- ordered Ge1.5Si1.5N4 [R3], -1.6% biaxial strain parallel to (10-10): PBEsol me* 0.40 m_0
- CdBi5 [P-62m], under 6 GPa pressure: optB88-vdW average volume per atom 29.1 Å³/atom
- NaLuS2 [R-3m]: PET-MAD-S 1.6 (machine-learned potential) lowest zone-centre optic mode frequency (negative when imaginary) 125.1 cm⁻¹
- hexagonal Y2O3 [P-3m1]: PBE average volume per atom 13.7 Å³/atom [observed: Y2O3 (Ia-3): volume = 15.07 Å³/atom (298 K, diffraction)]
- alpha-NaAsF6: MACE-MPA-0 (machine-learned potential) average volume per atom 14.1 Å³/atom
- SnGeBi4Te8, two-dimensional (2D) nanosheet, uniaxial Δa/a0 = -1%, with a the shortest lattice vector: PBEsol lattice parameter along the a axis 4.282 Å, b-axis length 7.531 Å, mean nearest-neighbour distance 3.017 Å, thickness d from the bottommost to the topmost atom 11.12 Å, minimum first-shell distance around Te 2.982 Å, largest Te–ligand distance in the first coordination shell 3.271 Å
- H4MgCdO4, sheet, +1% biaxial strain in its plane: PBE CBM depth below vacuum 1.43 eV
- ScAsSe2Te, sheet, on the lattice of ScSbSe2Te: HSEsol (remark: doubtful) calculated band gap 0.59 eV